Calculated properties

GGA-PBEsol predicts that orthorhombic PdTa2Si2 in Immm (lattice fixed to that of Zr2PdSi2) (remark: without LO-TO splitting) has a highest-frequency Γ mode without LO–TO splitting of 441 cm⁻¹.
r²SCAN predicts that YRh2Sn in I4/mmm (+4.5% shear strain between [110] and [001]) (remark: without LO-TO splitting) has a highest-frequency Γ mode without LO–TO splitting of 211 cm⁻¹.
GGA-PBEsol predicts that MoN2 in P-6m2 (at 2.5 GPa) (remark: without LO-TO splitting) has a highest-frequency Γ mode without LO–TO splitting of 1115 cm⁻¹.
DFT-LDA predicts that tetragonal InAs in P4/nmm (remark: without LO-TO splitting) has a highest-frequency Γ mode without LO–TO splitting of 183 cm⁻¹. In experiments on InAs (F-43m), the highest zone-centre phonon is 216.3 cm⁻¹ (Raman line scan).
r²SCAN predicts that Al4P2AsSb in P3m1 (remark: without LO-TO splitting) has a highest-frequency Γ mode without LO–TO splitting of 451 cm⁻¹.
r²SCAN predicts that tetragonal Cu2YbSi2 in I4/mmm (remark: without LO-TO splitting) has a highest-frequency Γ mode without LO–TO splitting of 443 cm⁻¹.
r²SCAN gives monoclinic CoZr2Si2 in C2/m (uniaxial [100] strain of -1%) (remark: without LO-TO splitting) a highest-frequency Γ mode without LO–TO splitting of 423 cm⁻¹.
SevenNet-l3i5 (machine-learned potential) gives trigonal ordered Zn0.5Hg0.5Se in P3m1 (lattice fixed to that of CdHgSe2) (remark: without LO-TO splitting) a highest-frequency Γ mode without LO–TO splitting of 167 cm⁻¹.